In2BP3O12 (space group P6_3/m) by optB86b-vdW -> energy of formation -2.20 eV/atom
titanium(III) oxychloride (TiOCl) (space group Pmmn) by PBE+D3, Reuss's bound, as under hydrostatic pressure -> bulk modulus 28 GPa; vs experiment: bulk modulus 31 GPa (orthorhombic layered oxyhalide, ambient-pressure phase, 300 K, synchrotron x-ray powder diffraction)